DFT results

With DFT-PBEsol, we obtain for a (100)-oriented slab of titanium monosilicide (about 7 Å thick, with Hf for the outermost Ti) a ⟨d_NN⟩ of 2.659 Å, a thickness excluding van der Waals radii of 5.734 Å and a distance from a substituted site to the nearest host atom in the film of 2.714 Å.
With optB88-vdW, we obtain for a (110)-oriented slab of intermetallic NiPd (about 8 Å thick ({100} on the underlying cubic axes), with Au for the outermost Ni) a N(E) within ~0.2 eV of E_F of 1.340 states/eV per atom, a spin polarization near the Fermi level of -54.92 % and a maximum site-projected spin moment of 0.740 μ_B.
With r²SCAN+rVV10, we obtain for a (001) slab of FeSi-type PtAl (9.8 Å film) a N(E) within ~0.2 eV of E_F of 0.280 states/eV per atom.
Calculations on aluminum substituting for zinc in copper zinc tin sulfide [I-4] (under -1.6% of biaxial strain in the (001) plane, 1 in 4) with DFT-PBEsol yield a cell parameter a of 5.296 Å, a c of 11.06 Å, an average bond length at the dopant site (4 nearest neighbors) of 2.284 Å and a volumetric strain based on volume per atom of 0.718 %.
Calculations on a (11-20) slab of Na3I2Br [P-6m2] (8.6 Å film) with DFT-PBEsol yield a ⟨d_NN⟩ of 2.966 Å, a height difference between the highest and lowest nuclei in the film of 6.912 Å and a minimum nearest-neighbour distance of 2.822 Å.
Calculations on a (10-10) slab of rubidium graphite [P6/mmm] (8.6 Å film) with DFT-PBE yield a N(E) within ~0.2 eV of E_F of 0.469 states/eV per atom.
Calculations on the (001) surface of rutile GeO2 [P42/mnm] (7.3 Å film) with DFT-PBEsol yield a computed band-gap energy of 0.4 eV. As measured, bulk GeO2 (rutile, P42/mnm) has a band gap of 4.68 eV.
Calculations on a neutral titanium vacancy in Ti2AlN (titanium aluminum nitride) [Cmcm] (under -0.5% of biaxial strain in the (10-10) plane (on the ordered crystal's own axes), 32-atom cell) with DFT-PBE yield a N(E) within ~0.4 eV of E_F of 0.432 states/eV per atom.
Calculations on nitrogen substituting for oxygen (site 2 of 2) in BZO [I4/mcm] (16.7% N) with DFT-PBEsol yield a total spin moment m_s of the cell of 1 μ_B.
With PBEsol+D3, we obtain for ilmenite zinc metastannate a computed widest DOS gap near the Fermi level E_F of 1.476 eV and a computed E_gap (HOMO-LUMO) of 1.476 eV. In experiments on ZnSnO3 (R-3), the band gap is 3.7 eV (powder, optical absorption).
Calculations on a (001) slab of Ti4VCN4 [Immm] (7.4 Å film) with DFT-PBE yield a work function Φ of 3.2 eV.
With DFT-HSE06, we obtain for a free-standing 2D crystal of α-germanium monoselenide (2 layers) a computed direct gap E_g,dir of 1.478 eV. Measurements on GeSe (Pnma) find a smallest direct gap of 1.52 eV (nanostructure, 4 layers, diffuse reflectance).